* HgInAs in C2/m, [001] axis strained by +2.4%, remaining dimensions unchanged: DFT-PBEsol electronic density of states near the Fermi level (within about 0.2 eV) 0.342 states/eV per atom, σ (uniaxial, tension positive) 2.033 GPa
* Ge2PbS3 in P-3m1: DFT (LDA) (remark: without LO-TO splitting) top zone-centre optical mode 258 1/cm
* NiCu2Sn4 in R-3m: DFT-r2SCAN formation energy per atom -0.01 eV/atom
* WNi2Si3 in R3m: DFT-r2SCAN mass density 7.823 g/cm³, mean nearest-neighbor separation 2.323 Å, lattice parameter along the a axis 3.744 Å, c-axis lattice parameter 20.22 Å, mean distance between the tungsten site and the 10 closest atoms 2.622 Å
* MoCu3Al6 in P3m1: SevenNet-0 (machine-learned potential) Voigt–Reuss–Hill shear modulus 9.06 GPa, isotropic Young's modulus in the Voigt–Reuss–Hill (VRH) scheme 26.36 GPa, C11 103.9 GPa, C12 97.87 GPa, C13 82.27 GPa, C33 162.3 GPa
* CoNi3PbGe in P3m1: MACE-MPA-0 (machine-learned potential) (remark: without LO-TO splitting) top zone-centre optical mode 246 1/cm
* ordered AlSe0.5S0.5 in P21/m: DFT (LDA) (remark: doubtful) conduction-band effective mass 0.40 mₑ
* In2S in Fmm2: DFT-PBEsol average volume per atom 24.3 Å^3/atom
* LaNa3Te3 in R-3: DFT-r2SCAN average volume per atom 35.7 Å^3/atom
* 3R-niobium disulfide, at 4 GPa: rev-vdW-DF2 reflectance (589 nm) 29.98 %, n(589 nm) 3.391, k (589 nm) 0.302, n(193 nm) 1.759, k (193 nm) 2.351
* chalcopyrite silver aluminum sulfide: DFT-PBEsol average volume per atom 20.7 Å^3/atom; vs measured: volume 20.80 Å³/atom (diffraction)
* Zr2InN in P63/mmc, -0.5% uniaxial strain along [0001]: DFT-r2SCAN mean strain normal to the load axis 0.155 %